Calculated properties

Formula	Space group	Case	experiment	Theory	Remark	Result
CrVO4-III	-	-	-	SCAN	-	effective mass of electrons 1.10 m_e
Zn5Ge	R32	-	-	PBE+D3(BJ)	-	DOS within ~0.2 eV of E_F 0.222 states/eV per atom
NbSe2	-	sheet	-	PET-MAD-S 1.6 (machine-learned potential)	without LO-TO splitting	highest-frequency Γ mode without LO–TO splitting 277 1/cm
SrCo3O4	Pm-3m	-	-	r²SCAN+rVV10	-	cell volume per atom 11.3 Å³ per atom
PtZnSeTe	P4/mmm	ε_[110] = +1.2%, uniaxial	-	DFT (PBEsol)	-	cell volume per atom 20.0 Å³ per atom
AuNiO2	P-4m2	ε_[110] = +2.4%, uniaxial	-	DFT (PBEsol)	-	cell volume per atom 11.8 Å³ per atom
TiVCN	R3m	with the lattice vectors of TiNbCN	-	DFT (PBEsol)	-	DOS within ~0.2 eV of E_F 0.492 states/eV per atom; average Fermi velocity 3.748 10⁵ m/s; isotropically averaged Drude plasma energy 4.521 eV; ab-plane unscreened plasma frequency 4.923 eV; bare c-axis plasma frequency ω_p,c 3.583 eV; product of resistivity and electron mean free path, averaged over directions 10.22 10⁻¹⁶ Ω m²
PbSnO3	Amm2	-	PbSnO3 (Fd-3m): volume 15.39 Å³/atom (diffraction)	DFT (PBE)	-	cell volume per atom 14.2 Å³ per atom